At the r²SCAN level, FeAl2O4 (space group Fd-3m) shows a volume per atom of 9.6 A^3/atom. Measurements on it find a volume of 9.69 Å³/atom (diffraction).